Simulation summary

* TiS2, sheet: revPBE theoretical band gap 0.15 eV
* HgZnS2 in R3m: Stillinger-Weber (force field) volume 22.3 Å³ per atom
* tetragonal Mg3SSe2 in I-4m2, no. 119: DFT (PBEsol) volume 24.9 Å³ per atom
* alpha-stannous oxide in P4/nmm, no. 129: DFT-LDA volume 16.3 Å³ per atom; vs measured: volume 18.13 Å³/atom (296 K, diffraction)
* tetragonal K4SrSe2F2 in P4/mmm, no. 123, -1.2% uniaxial strain along [001]: PBE+D3(BJ) unit cell dimension a 4.703 Å, c-axis lattice parameter 14.45 Å, mass per unit volume 2.285 g/cc, average nearest-neighbor distance ⟨dNN⟩ 2.764 Å, min. K–1NN distance 2.514 Å, longest center-to-vertex distance in the K coordination polyhedron 2.514 Å
* cubic Ba2AgSb in Fm-3m, no. 225, +0.5% biaxial strain in the (110) plane: DFT (PBE) (remark: doubtful: the gap is so narrow that the bands may be inverted) reciprocal of the direction-averaged inverse hole effective mass 0.215 m_e
* hexagonal WSeTe in P63mc, no. 186, +2% uniaxial strain along [11-20]: PBE+D3(BJ) (remark: without LO-TO splitting) highest optical phonon frequency at Γ 277 cm^-1
* tetragonal zinc(II) oxide in P42/mnm, no. 136: revPBE theoretical band gap 0.86 eV; vs measured: ZnO (phase not stated): band gap 3.37 eV (bulk literature value)
* trigonal Cd3SSeTe in P3m1, no. 156: Stillinger-Weber (force field) bulk modulus 50 GPa
* trigonal BiSbTe in P3m1, no. 156, +1.5% uniaxial strain along [1-100]: DFT (PBEsol) uniaxial stress (tension positive) 0.559 GPa
* CdZnTe2 in P3m1: PBEsol+D3 (remark: without LO-TO splitting) highest optical phonon frequency at Γ 192 cm^-1
* monoclinic FeReS4 in P2/m, no. 10: DFT (PBEsol) DOS near EF (about ±0.2 eV) 0.320 states/eV per atom
* orthorhombic Ti3Sn, +2% uniaxial strain along [010]: PET-OMat-S (machine-learned potential) volume 18.1 Å³ per atom
* wurtzite CdSe in P63mc, +0.75% biaxial strain in the (0001) plane: DFT (PBEsol) unit cell dimension a 4.328 Å, c-axis lattice parameter 6.965 Å, mass per unit volume 5.626 g/cc, average nearest-neighbor distance ⟨dNN⟩ 2.637 Å, min. Cd–1NN distance 2.637 Å, longest center-to-vertex distance in the Cd coordination polyhedron 2.638 Å; vs measured: unstrained CdSe (P63mc): density 5.66 g/cm³; unstrained CdSe (hexagonal, P63mc): a = 4.3, c = 7.02 Å (single crystal)
* hexagonal NaBa3Ru2O9 in P63/mmc, no. 194: DFT (PBE) (remark: not the ground state) theoretical band gap 0.00 eV
* orthorhombic Al2InN3 in Cmc21, no. 36, +3% biaxial strain in the (001) plane, other dimensions held: DFT (PBE) (remark: without LO-TO splitting) highest optical phonon frequency at Γ 643 cm^-1